First-principles data

BeZn2S3 (space group P3m1), (11-20) surface, 5.5 Å film by HSE06@PBE => computed energy band gap 3.56 eV
BiSbSTe2, 2D slab by DFT (PBEsol) => E_vac − E_CBM 4.52 eV
tetragonal IrNiAs (space group #129), copper atom occupying a nickel lattice site (Cu_Ni), 12.5% Cu substitution by DFT (PBE) (remark: doubtful: the average over energy may be far from the value at the Fermi level itself, and can even change the other way) => near-Fermi-level density of states (DOS, window half-width ≈ 0.4 eV) 0.356 states/eV per atom
chalcopyrite ZnSnP2 (space group I-42d), (110) surface, 6.0 Å film by DFT (PBEsol) => ionisation energy 5.18 eV; vs experiment: ZnSnP2 (I-42d): ionisation energy = 5.2 eV